Simulation summary

When Pb3SnSe4 (110) (space group P4/mmm, no. 123) (6.1 Å slab) is calculated with GW (G0W0 from r2SCAN), the theoretical band gap Eg is 2.08 eV.
When ordered W0.5Mo0.5Ru3 (10-10) (space group P-3m1, no. 164) (9.4 Å slab) is calculated with HSEsol, the theoretical band gap Eg is 0.00 eV.
When Hf2VC3 (001) (space group I4/mmm, no. 139) (13.3 Å slab) is calculated with hybrid DFT (HSE06), the theoretical band gap Eg is 0.00 eV.
We ran hybrid DFT (HSE06) on Ni3RuCo4Si3Ge (space group Pm) and found that its theoretical band gap Eg is 0.00 eV.
When AcOH (space group F-43m) is calculated with DFT-PBEsol, the theoretical band gap Eg is 3.50 eV.
When Pb3SeTe2 (space group Immm, no. 71) is calculated with DFT (LDA), the theoretical band gap Eg is 0.47 eV.
We ran WC on Sc2Hf2Co3 (10-11) (space group R-3m, no. 166) (11.2 Å slab) and found that its theoretical band gap Eg is 0.00 eV.
When a (100) film of BeZn2Te3 (about 8 Å thick ({110} on the underlying cubic axes)) is calculated with hybrid DFT (HSE06), the theoretical band gap Eg is 2.75 eV.
We ran HSEsol on monoclinic Cu2SiS3 (010) (11.0 Å slab) and found that its theoretical band gap Eg is 1.54 eV. Measurements on bulk Cu2SiS3 (Cc) find a band gap of 2.56 eV (powder).
When BaGeP2 (110) (space group I-42d, no. 122) (5.1 Å slab) is calculated with HISS, the theoretical band gap Eg is 2.05 eV.
When CaYPd4Al2 (11-20) (space group P-6m2, no. 187) (8.6 Å slab) is calculated with mBEEF, the theoretical band gap Eg is 0.00 eV.
When NiSbTe (space group P213) is calculated with PBEsol+DMFT, the theoretical band gap Eg is 0.00 eV.